Computed values

Calculations on NbRuTaW (space group F-43m) with AM05 yield an average volume per atom of 16 Å^3/atom. With DFT (PBEsol), we obtain for sodium bismuth disulfide (space group R-3m) an average volume per atom of 23 Å^3/atom. With DFT (PBE), we obtain for BiRbS<sub>2</sub> (space group R-3m) an average volume per atom of 29 Å^3/atom. With TPSS, we obtain for rock salt calcium monotelluride (biaxially strained by -2% in the (111) plane) an average volume per atom of 32 Å^3/atom. When unstrained CaTe (Fm-3m) is measured, the volume is 31.93 Å³/atom (diffraction). Calculations on α-elemental gallium with PET-MAD-S 1.6 (machine-learned potential) yield an average volume per atom of 19 Å^3/atom. Experimentally, it has a volume of 19.47 Å³/atom (diffraction). Calculations on MoN<sub>2</sub>Ta (space group P-6m2) with PET-OMat-S (machine-learned potential) yield an average volume per atom of 11 Å^3/atom. Calculations on AuIr (space group P-6m2) with r2SCAN meta-GGA yield an average volume per atom of 16 Å^3/atom. Calculations on L21 AlHfPd<sub>2</sub> with DFT (PBEsol) yield an average volume per atom of 16 Å^3/atom. With DFT (PBE), we obtain for B3 magnesium selenide an average volume per atom of 27 Å^3/atom. With DFT (PBE), we obtain for B2 GaIr an average volume per atom of 14 Å^3/atom. Experiment gives it a volume of 13.55 Å³/atom (diffraction). With DFT (PBEsol), we obtain for zinc-blende ZnSe (space group F-43m) an average volume per atom of 22 Å^3/atom. In the lab, it shows a volume of 22.55 Å³/atom (diffraction). With r2SCAN meta-GGA, we obtain for K2S (space group Fm-3m) an average volume per atom of 34 Å^3/atom. As measured, K2S (Fm-3m) has a volume of 33.65 Å³/atom (diffraction). With DFT (PBEsol), we obtain for β-silver monoiodide (space group P6<sub>3</sub>mc) (under 2 GPa) an average volume per atom of 32 Å^3/atom. Experimentally, AgI (P63mc) at ambient pressure has a volume of 34.03 Å³/atom (diffraction). With DFT (PBE), we obtain for perovskite potassium zinc trifluoride an average volume per atom of 14 Å^3/atom. Measurements on it find a volume of 13.29 Å³/atom (diffraction). With DFT (PBEsol), we obtain for antifluorite dimagnesium stannide (biaxially strained by -1.5% in the (001) plane) an average volume per atom of 25 Å^3/atom. Experiment gives unstrained Mg2Sn (Fm-3m) a volume of 25.80 Å³/atom (diffraction). Calculations on rock-salt RbF (space group Fm-3m) with PBE+D3 yield an average volume per atom of 23 Å^3/atom. As measured, RbF (Fm-3m) has a volume of 22.43 Å³/atom (diffraction). With r2SCAN meta-GGA, we obtain for c-boron nitride an average volume per atom of 6 Å^3/atom. Experiment gives it a volume of 5.91 Å³/atom (diffraction). Calculations on KAg3Cl4 (space group Pm-3m) with PET-OMAD-S (machine-learned potential) yield an average volume per atom of 22 Å^3/atom. With WC, we obtain for BrO<sub>3</sub>Rb (space group R3m) an average volume per atom of 18 Å^3/atom. Calculations on NaHF2 (space group R-3m) with r2SCAN+D3(BJ) yield an average volume per atom of 11 Å^3/atom. When it is measured, the volume is 11.98 Å³/atom (diffraction). With PET-OMAD-S+D3(BJ) (machine-learned potential), we obtain for zinc-blende BeSe (space group F-43m) (-1.5% uniaxial strain along [111]) an average volume per atom of 16 Å^3/atom. With DFT (PBEsol), we obtain for aluminium (uniaxial strain ε = +1% along [001]) an average volume per atom of 16 Å^3/atom. Experiment gives unstrained Al (Fm-3m) a volume of 16.60 Å³/atom (diffraction). Calculations on CdPd (space group P4/mmm) with AM05 yield an average volume per atom of 16 Å^3/atom. In experiments on it, the volume is 16.64 Å³/atom (diffraction). Calculations on NbRu2 (space group I4/mmm) with PET-MAD-S 1.6 (machine-learned potential) yield an average volume per atom of 15 Å^3/atom. With DFT (PBEsol), we obtain for BGaPSb (space group P3m1) (under 3 GPa) an average volume per atom of 18 Å^3/atom. With LAK, we obtain for Ge<sub>2</sub>Si (space group I4<sub>1</sub>/amd) (biaxially strained by +3% in the (001) plane) an average volume per atom of 24 Å^3/atom. Calculations on L12 lanthanum tristannide with DFT (PBE) yield an average volume per atom of 28 Å^3/atom. As measured, LaSn3 (Pm-3m) has a volume of 27.17 Å³/atom (diffraction). Calculations on L12 TiPd3 (space group Pm-3m) (-0.8% uniaxial strain along [001]) with DFT-LDA yield an average volume per atom of 14 Å^3/atom. Measurements on unstrained TiPd3 (Pm-3m) find a volume of 13.94 Å³/atom (diffraction). Calculations on CuRu<sub>3</sub> (space group P-6m2) with DFT (PBE) yield an average volume per atom of 14 Å^3/atom. Calculations on C<sub>4</sub>Nb<sub>3</sub>Ti (space group Pm-3m) with DFT (PBEsol) yield an average volume per atom of 11 Å^3/atom. With DFT (PBEsol), we obtain for potassium lanthanum sulfide (space group R-3m) (under 1.5 GPa) an average volume per atom of 27 Å^3/atom. Measurements on KLaS2 (R-3m) at ambient pressure find a volume of 28.79 Å³/atom (300 K, diffraction). With DFT (PBE), we obtain for fluorite CdF2 (space group Fm-3m) (-3% uniaxial strain along [001]) an average volume per atom of 14 Å^3/atom. In experiments on unstrained CdF2 (Fm-3m), the volume is 13.03 Å³/atom (diffraction).